AgBiS2 in R-3m, (11-20) surface, 4.1 Å film | DFT-HSE06 | E_vac − E_CBM 2.82 eV
ordered GaTe₀.₅Se₀.₅ in R3m, atomically thin sheet, 4-layer slab | PBEsol+D3 (remark: doubtful) | E_vac − E_CBM 5.10 eV
(0001) beta-trigermanium tetranitride surface in P6₃/m, 6.2-Å-thick slab | DFT-PBE | E_vac − E_CBM 5.12 eV
(11-20) NaBiSSe surface in R3m, 8.2-Å-thick slab | AM05 | E_vac − E_CBM 2.94 eV
HfSSe in C2/m, atomically thin sheet, number of layers: 1 | DFT (LDA) | E_vac − E_CBM 5.38 eV
SnBiSbTe4, sheet | revPBE | E_vac − E_CBM 4.30 eV
GeSi2 in C2/m, (001) surface, 10.1 Å film, hydrogen-capped | optB86b-vdW | E_vac − E_CBM 3.77 eV
In2AlAs3 in I-4m2, (100) surface, 8.5 Å film | RPBE+D3 | E_vac − E_CBM 3.87 eV
diamond-cubic Ge in Fd-3m, (001) surface, 7.1 Å film, hydrogen-capped | DFT-PBEsol | E_vac − E_CBM 3.46 eV
(100) ordered In₀.₂Al₀.₈P₀.₆As₀.₄ surface in Imm2, 6.0-Å-thick slab | DFT-PBEsol | E_vac − E_CBM 5.11 eV
(111) Mg₂OsH₆ surface in Fm-3m, 15.3-Å-thick slab | DFT-PBE | E_vac − E_CBM 1.84 eV
(10-10) wurtzite indium monoantimonide surface in P6₃mc, 8.0-Å-thick slab | DFT-PBEsol | E_vac − E_CBM 3.94 eV [measured: InSb (F-43m): electron affinity 4.6 eV]
RbBr, (001) film, about 10 Å thick, with Ag for the outermost Rb | rSCAN | E_vac − E_CBM 5.25 eV
InAlSb2 in R3m, (11-20) surface, 6.8 Å film | HSE06@PBE | E_vac − E_CBM 4.39 eV
(010) ordered Si₀.₇₅Ge₀.₂₅ surface in Imm2, 6.4 Å thick hydrogen-passivated film | HSE06@PBE | E_vac − E_CBM 3.48 eV
(11-20) B₄N₃P surface in P3m1, 6.7-Å-thick slab | DFT-PBEsol | E_vac − E_CBM 3.86 eV
BiSbSTe₂ in R3m, atomically thin sheet, number of layers: 1 | PBE+D3(BJ) (remark: doubtful) | E_vac − E_CBM 4.83 eV
(11-20) In₃P₂As surface in P3m1, 8.5-Å-thick slab | DFT-PBE | E_vac − E_CBM 4.06 eV
ZrGeTe4 in Cmc21, (110) surface, 3.8 Å film | DFT-PBE | E_vac − E_CBM 3.86 eV
ZrSnN₂Cl₂, atomically thin sheet | LAK | E_vac − E_CBM 5.36 eV
β-RuP4 in P-1, (001) surface, 11.6 Å film | DFT-PBE | E_vac − E_CBM 4.79 eV
(11-20) indium mononitride surface, 3.6-Å-thick slab | DFT-PBE | E_vac − E_CBM 4.38 eV [measured: InN (P63mc): electron affinity 5.8 eV]
BaAsBr in Cc, (010) surface, 9.8 Å film | DFT (LDA) (remark: doubtful: the cells may differ in a second way, such as a distortion that only some of them made, so their differences needn't come from the stated change) | E_vac − E_CBM 3.61 eV
(100) Al₂BN₃ surface in Cmc2₁, 13.4-Å-thick slab | DFT-PBE | E_vac − E_CBM 2.05 eV
(110) rutile hafnium dioxide surface, 6.9-Å-thick slab | DFT-PBE | E_vac − E_CBM 3.47 eV [measured: HfO2 (phase not stated): electron affinity 2.5 eV]
(100) YTeF surface in P4/nmm, 12.2-Å-thick slab | DFT (LDA) | E_vac − E_CBM 3.92 eV
(110) 3C-carborundum surface, 4.6 Å thick hydrogen-passivated film | HSE06@PBE | E_vac − E_CBM 2.15 eV
CSi3 in P3m1, (11-20) surface, 6.8 Å film | DFT-PBE | E_vac − E_CBM 4.50 eV
(010) ordered In₀.₆Ga₀.₂Al₀.₂P surface in Imm2, 4.0-Å-thick slab | DFT-PBEsol | E_vac − E_CBM 3.80 eV
In₅GaTe₆, atomically thin sheet | DFT-PBEsol | E_vac − E_CBM 3.84 eV
(10-10) zinc monoxide surface, 8.5-Å-thick slab | PBE0@PBE | E_vac − E_CBM 4.40 eV [measured: electron affinity 4.6 eV ((10-10) face)]
CdZnSe2 in Pmc21, (010) surface, 7.2 Å film | HSE06@PBE | E_vac − E_CBM 3.80 eV